First-principles data

r2SCAN meta-GGA gives Ni4B3 in C2221 a volume of 8.4 Å³ per atom. In the lab, Ni4B3 (C2/c) shows a volume of 8.52 Å³/atom (diffraction).
HSE06 hybrid DFT predicts that Ba4HfTi3O12 in I4mm has a volume of 13.2 Å³ per atom.
r2SCAN meta-GGA predicts that Hf2Te in C2/m has a volume of 27.7 Å³ per atom.
r2SCAN meta-GGA gives RbNaAl2Si2 in Pmma a volume of 25.2 Å³ per atom.
r2SCAN meta-GGA predicts that Re4MnIr5 in Pmma has a volume of 14.2 Å³ per atom.
r2SCAN+U gives CoCrO3 in R-3 a volume of 9.1 Å³ per atom.
r2SCAN meta-GGA gives Fe2Pt in C2/m a volume of 13.4 Å³ per atom.
HSE06+D3 gives HgIF in P21/m a volume of 25.5 Å³ per atom.
r2SCAN+rVV10 predicts that CuBeGaSe3 in P2_1 has a volume of 20.0 Å³ per atom.
r2SCAN meta-GGA predicts that RbKHfO2(O2) in C2/c has a volume of 17.2 Å³ per atom.
HSEsol predicts that SrPbCu16Be7Si7Te32 in P-42m has a volume of 25.6 Å³ per atom.
r2SCAN+U+rVV10 gives Ti4Ge7TcF32 in P1 a volume of 13.8 Å³ per atom.
r2SCAN meta-GGA predicts that RbTlCa6Nb16O32 in P2 has a volume of 13.2 Å³ per atom.
r2SCAN meta-GGA gives LiGeO2F in Pm a volume of 8.8 Å³ per atom.
r2SCAN meta-GGA gives Mg13TeS12 in C2/m a volume of 18.3 Å³ per atom.
r2SCAN meta-GGA gives Sr7Cu16ZnO24 in P1 a volume of 13.0 Å³ per atom.
r2SCAN meta-GGA predicts that TmAl2Ge2 in P4/nmm has a volume of 19.9 Å³ per atom.
r2SCAN meta-GGA predicts that Na6Sr4TaSbO12 in F222 has a volume of 13.8 Å³ per atom.
r2SCANh gives Lu11AgTa4O28 in P1 (no spin) a volume of 12.6 Å³ per atom.
r2SCAN+U predicts that Ti2SnO6 in I4_1/amd has a volume of 12.2 Å³ per atom.
r2SCANh predicts that Mg11GaSe4S8 in P1 has a volume of 23.8 Å³ per atom.
revTPSS predicts that Pd2Cu in P-3m1 has a volume of 13.6 Å³ per atom.
DFT-LDA predicts that MgHf15C8N8 in P1 has a volume of 11.5 Å³ per atom.
r2SCAN meta-GGA gives Ni3Pt7 in C2/m a volume of 14.1 Å³ per atom.